Simulation summary

* Fe3CoSi4 (R3), +3.6% equibiaxial strain in (0001), other strain components zero: PBEsol+DMFT long-time d-shell moment in the paramagnet (maximum over sites) 0.500 μ_B, max. instantaneous d moment 1.699 μ_B, quasiparticle mass enhancement 1.661
* InWN3 (Pmc2_1), +1% biaxial strain parallel to (001): GGA-PBEsol unit-cell parameter b 6.137 angstrom, unit-cell edge length c 5.620 angstrom, calculated density 9.098 g/cm3, ⟨d_NN⟩ 1.942 angstrom, shortest N nearest-neighbour distance 1.831 angstrom, maximum first-shell N–neighbour separation r_max 1.962 angstrom
* ordered La4AlSbSe0.5S1.5 (C2/m): r²SCAN lattice parameter a 15.34 angstrom, unit-cell parameter b 8.663 angstrom, unit-cell edge length c 8.950 angstrom, calculated density 5.432 g/cm3, ⟨d_NN⟩ 3.072 angstrom, interaxial angle β in the conventional cell 125.5 °
* nitrogen(IV) oxide (NO2) (P-1), at p = 4.5 GPa: LDA G_H 12.92 GPa, Young's modulus E in the Hill approximation 35.34 GPa, ν_H 0.367
* MoIr2Co (Ama2): TM N(E) within ~0.2 eV of E_F 0.635 states/eV per atom, degree of spin polarisation around E_F 6.18 %, largest atomic spin magnetic moment 1.108 μ_B
* Mg5ZnS2Te4 (Cm): HSE calculated direct gap E_g,dir 2.622 eV
* magnesium metatitanate (MgTiO3) (Cmcm), constrained to the MgSiO3 lattice: EV93 effective mass of electrons 1.00 m_e
* C2N2S (Cmce): HSE06+D3 average volume per atom 20.3 A^3/atom; vs measured: C2N2S (Pbca): volume = 18.88 Å³/atom (diffraction)
* TaPdTe4 (Cm), +1% biaxial strain parallel to (100): HSEsol N(E) within ~0.2 eV of E_F 0.423 states/eV per atom
* Sc2H2FBr3 (P3m1): BEEF-vdW calculated direct gap E_g,dir 2.989 eV
* ReVS4 (R3m): rev-vdW-DF2 average volume per atom 16.6 A^3/atom
* orthorhombic zinc silicon nitride, sheared by +4.5% between the [001] and [100] axes: HSE effective mass of electrons 0.35 m_e
* ordered In0.6Al0.2Ga0.2P0.2As0.8 (C2), -4.5% equibiaxial strain in (100), other strain components zero: GGA-PBEsol strain-induced change in total energy 51.96 meV atom⁻¹, average in-plane stress (tensile positive) -7.865 GPa
* Ti7GaN2 (Fm-3m): rMS-RPBEl average volume per atom 14.3 A^3/atom
* montroydite (mercury oxide) (Pnma), [100] axis strained uniaxially by -1.5%: rev-vdW-DF2 effective mass of electrons 1.00 m_e
* Cd2CrAl3O8 (R-3m), on the lattice of Zn2CrAl3O8: GGA-PBEsol effective mass of electrons 0.36 m_e
* Sc4TiCd5 (P4/mmm), +1% equibiaxial strain in (110), other strain components zero: HSE magnetic moment 0.14 Bohr magnetons per atom
* Mn3Sn2O2 (R-3m): SCAN (remark: doubtful) average volume per atom 18.0 A^3/atom
* Li3BiS4 (I4/mmm): MS2 (remark: doubtful: it includes the strain energy of another functional's geometry) ΔE_f -0.71 eV atom⁻¹
* Ga4Al3P6As (R3m): r²SCAN hole effective mass (harmonic mean over directions) 0.337 m_e
* Rb2NaBi (P6_3/mmc): HSE ΔE_f -0.43 eV atom⁻¹
* NiPd2Fe (P4/mmm), +2% biaxial strain parallel to (001): LDA N(E) within ~0.2 eV of E_F 0.897 states/eV per atom, ⟨v_F⟩ 2.662 10⁵ m/s, degree of spin polarisation around E_F -66.65 %, largest atomic spin magnetic moment 3.031 μ_B, magnetocrystalline anisotropy K per atom (K > 0 for an easy axis) -0.073 meV atom⁻¹, MAE density (easy axis if positive) -0.893 MJ/m³
* NiAl2 (Fm-3m), constrained to the PdAl2 lattice: LDA magnetic moment 0.00 Bohr magnetons per atom
* Sc3Sn (Pm-3m): GGA-PBEsol ΔE_f -0.47 eV atom⁻¹
* ZnPbSn2O6 (R3): r²SCAN calculated density 7.968 g/cm3, ⟨d_NN⟩ 2.101 angstrom, lattice parameter a 5.539 angstrom, unit-cell edge length c 14.26 angstrom, average Pb-site bond length (3 nearest neighbors) 2.410 angstrom
* Pd3Sb4 (C2/m), at p = 7.5 GPa: SCAN+rVV10 calculated bandgap 0.00 eV
* CSi7 (P-4m2): r²SCAN calculated density 2.495 g/cm3, ⟨d_NN⟩ 2.217 angstrom, lattice parameter a 3.649 angstrom, unit-cell edge length c 10.43 angstrom, average C-site bond length (4 nearest neighbors) 2.075 angstrom
* ZrNbCu2Sn4 (Cm), at p = 4 GPa: GGA-PBEsol average volume per atom 18.3 A^3/atom
* HfTi4N5 (I4/mmm), +0.75% uniaxial strain along [110]: HSE N(E) within ~0.2 eV of E_F 0.332 states/eV per atom, strain-induced change in total energy 1.035 meV atom⁻¹, uniaxial stress σ (positive in tension) 3.939 GPa
* TiPtSi (P6_3mc): optPBE-vdW ΔE_f -0.87 eV atom⁻¹
* Cr2Hf2C3 (R3m), -1% biaxial strain in the (10-10) plane: r²SCAN lattice parameter a 3.183 angstrom, unit-cell edge length c 27.32 angstrom, calculated density 10.43 g/cm3, ⟨d_NN⟩ 2.084 angstrom, shortest C nearest-neighbour distance 1.888 angstrom, maximum first-shell C–neighbour separation r_max 2.309 angstrom
* Sc4AsSe4 (C2/m): GGA-PBEsol ΔE_f -1.70 eV atom⁻¹